Compound, Symmetry, Theory, Result, measured
chalcopyrite AgInS2, I-42d, HSE06, calculated lowest direct bandgap 1.52 eV; density 4.80 g/cc; energy above the convex hull of competing phases -63 meV per atom, "band gap 1.9 eV (chalcopyrite), density 4.97 g/cm³ (chalcopyrite)"
Zn2(BO3)(OH), P21, HSE06, calculated lowest direct bandgap 5.27 eV, "band gap 5.33 eV (powder, 295 K, diffuse reflectance)"
scheelite-type CaZnF4, -, HSE06, calculated lowest direct bandgap 7.84 eV, -
orpiment (As2S3), -, HSE06, calculated lowest direct bandgap 2.94 eV, "As2S3 (phase not stated): smallest direct gap 2.9 eV (single crystal, 10 K, strong direct-transition edge, optical absorption)"
SrSi7P10, #1, HSE06, calculated lowest direct bandgap 1.48 eV, -
SrYSi4N7, #186, HSE06, calculated lowest direct bandgap 4.31 eV, -
AgFe2InTe4, #121, HSE06, calculated lowest direct bandgap 2.01 eV, -
CaRuO4, Pbcn, r2SCAN, calculated lowest direct bandgap 0.88 eV, -
KLi2YI6, #146, HSE06, calculated lowest direct bandgap 4.41 eV, -
SrIrF6, #148, HSE06, calculated lowest direct bandgap 2.20 eV, -
Ba2NF, #166, HSE06, calculated lowest direct bandgap 1.91 eV, -
Ca2BN2F, Pnma, HSE06, calculated lowest direct bandgap 4.13 eV, -
hydrophilite (CaCl2), -, HSE06, calculated lowest direct bandgap 7.03 eV, "band gap 10.5 eV (single crystal, XPS and quantum yield)"
CaAl4Si2O10(OH)2, Cc, HSE06, calculated lowest direct bandgap 6.73 eV, -
K2Pb2O3, I213, HSE06, calculated lowest direct bandgap 2.36 eV; calculated E_g (with SOC) 1.66 eV, -
Ba2NH, #166, HSE06, calculated lowest direct bandgap 2.24 eV, -
half-Heusler ZrRhBi, -, HSE06, calculated lowest direct bandgap 1.73 eV, -
NaSnSbTe3, #156, HSE06, calculated lowest direct bandgap 0.75 eV, -
Mg5Te4S, #71, r2SCANh, calculated lowest direct bandgap 1.29 eV; density 4.51 g/cc; energy above the convex hull of competing phases 108 meV per atom, -
yavapaiite-type BaHf(PO4)2, -, HSE06, calculated lowest direct bandgap 6.96 eV, -
BaZn2O3, Immm, HSE06, calculated lowest direct bandgap 3.72 eV, -
Ga2SeS, #164, HSE06, calculated lowest direct bandgap 2.27 eV, -
KBi5S8, #8, HSE06, calculated lowest direct bandgap 1.80 eV; density 5.26 g/cc, -
θ-Al2O3, #12, r2SCAN, calculated lowest direct bandgap 5.85 eV, "Al2O3 (α, R-3c): band gap 8.8 eV (direct)"
GeP2S6, R3, HSE06, calculated lowest direct bandgap 1.97 eV, -
AgMg2F5, #63, HSE06, calculated lowest direct bandgap 4.33 eV; density 4.11 g/cc; energy above the convex hull of competing phases 37 meV per atom, -
K2BiF5, #62, HSE06, calculated lowest direct bandgap 6.13 eV, -
AgCuGa2O4, #187, HSE06, calculated lowest direct bandgap 3.01 eV, -
Zr2N2Se, #194, HSE06, calculated lowest direct bandgap 2.49 eV, -
olivine LiMgPO4, -, HSE06, calculated lowest direct bandgap 7.60 eV, -
Sr3TeO4Br2, Amm2, HSE06, calculated lowest direct bandgap 5.00 eV, -
Bi2(SO3)2(SO4), #15, HSE06, calculated lowest direct bandgap 5.02 eV; density 5.14 g/cc; energy above the convex hull of competing phases 73 meV per atom, -